Simulation summary

stishovite (SiO2) in P42/mnm, (001) surface, 6.7 Å film by HSE06@PBE => electron affinity 4.06 eV [experiment: SiO2 (phase not stated): electron affinity 0.9 eV]
Ta2O5 in Pmmn, no. 59, (010)-oriented surface, film thickness 6.6 Å by PBE => electron affinity 3.69 eV [experiment: Ta2O5 (phase not stated): electron affinity 3.3 eV]
InGaSe2 in P-3m1, no. 164, atomically thin sheet, 3-layer slab by HSE06@PBE (remark: doubtful) => electron affinity 4.42 eV
β-Ga2O3 in C2/m, (100) surface, 18.2 Å film by PW91 => electron affinity 5.19 eV [experiment: electron affinity 4 eV (single crystal, (100) face, photoemission spectroscopy)]
GaAl2Sb3 in P3m1, (11-20) surface, 4.3 Å film by WC => electron affinity 3.55 eV
β-Ge3N4 in P6_3/m, no. 176, (0001)-oriented surface, film thickness 6.2 Å by PBE => electron affinity 4.96 eV
ZrTiO4 in Pmn2_1, no. 31, (100)-oriented surface, film thickness 5.8 Å by HSE06 => electron affinity 2.83 eV
In6Se5S in Cm, no. 8, atomically thin sheet, 2-layer slab by rev-vdW-DF2 (remark: doubtful) => electron affinity 4.99 eV
antifluorite K2PtCl6 in Fm-3m, no. 225, (110)-oriented surface, film thickness 13.7 Å by BLYP => electron affinity 4.76 eV
TiSiO4 in Imm2, no. 44, (110)-oriented surface, film thickness 9.7 Å by LAK => electron affinity 5.42 eV
diamond cubic Si, (110)-oriented surface, 5.8 Å slab, dangling bonds saturated with H by PBE => electron affinity 3.38 eV
HfSiO4 in Cmmm, no. 65, (010)-oriented surface, film thickness 13.1 Å by PBE0@PBE => electron affinity 4.65 eV
B3 ZnO, (110)-oriented surface, film thickness 6.4 Å by LDA => electron affinity 4.97 eV [experiment: ZnO (P63mc): electron affinity 4.3 eV]
Ga2Al2P3Cl3, (100) surface slab, approximately 10 Å thick, indexed in the ordered unit cell, with N on the outermost P sites by LDA => electron affinity 4.63 eV
CsKSe in F-43m, no. 216, (110)-oriented surface, film thickness 8.5 Å by PBEsol => electron affinity 1.79 eV
HfZrO4 in P-42_1m, no. 113, (001)-oriented surface, film thickness 19.3 Å by r2SCAN => electron affinity 1.73 eV
AlAs, (110) film, about 14 Å thick, with P for the outermost As by PBE+D3(BJ) => electron affinity 4.50 eV
Al2CS in R3m, no. 160, (11-20)-oriented surface, film thickness 6.9 Å by HSE06@PBE => electron affinity 3.44 eV
Janus SnSSe in P3m1, sheet, 2 layers by PBE0@PBE (remark: doubtful) => electron affinity 5.04 eV
W2Mo2S5Se3, I substituting for Se (site 2 of 3) in a sheet, 16.7% I by LAK (remark: doubtful) => electron affinity 3.58 eV
CdHgZn3S5 in R3m, no. 160, (11-20)-oriented surface, film thickness 3.9 Å by rev-vdW-DF2 => electron affinity 3.79 eV
rutile TiO2 in P42/mnm, (001) surface, 7.4 Å film by PBE => electron affinity 4.18 eV [experiment: TiO2 (rutile, P42/mnm): electron affinity 3.9 eV (approximate)]
TlAlPAs in Pm, no. 6, (010)-oriented surface, film thickness 14.6 Å by HSE06+D3(BJ) => electron affinity 4.16 eV
BaAl2Te4 in I422, no. 97, (100)-oriented surface, film thickness 16.9 Å by PBE+D4 => electron affinity 3.67 eV
GaS, atomically thin sheet by PBE => electron affinity 3.93 eV
RbTlTe in Pnma, (010) surface, 7.7 Å film by BLYP+D3(BJ) => electron affinity 2.22 eV
KLi2PS4 in I-42m, (100) surface, 16.3 Å film by PBEsol => electron affinity 3.27 eV
PbO in P4/nmm, sheet, 1 layer by HSE06@PBE => electron affinity 1.83 eV
SrSnS2 in P21/c, (010) surface, 5.8 Å film by HSE06@PBE => electron affinity 1.84 eV
BiSb3S3Te3, neutral S_Te center (site 1 of 3) in a sheet, calculated in a cell of 20 atoms by r2SCAN (remark: doubtful) => electron affinity 4.88 eV
Bi3SbTe6, neutral V_Te center (site 5 of 6) in a sheet, calculated in a cell of 20 atoms by PBE (remark: doubtful) => electron affinity 4.23 eV
GeSb2Se2Te2, neutral V_Se center (next to 3 Sb) in a sheet, calculated in a cell of 28 atoms by LAK (remark: doubtful) => electron affinity 5.61 eV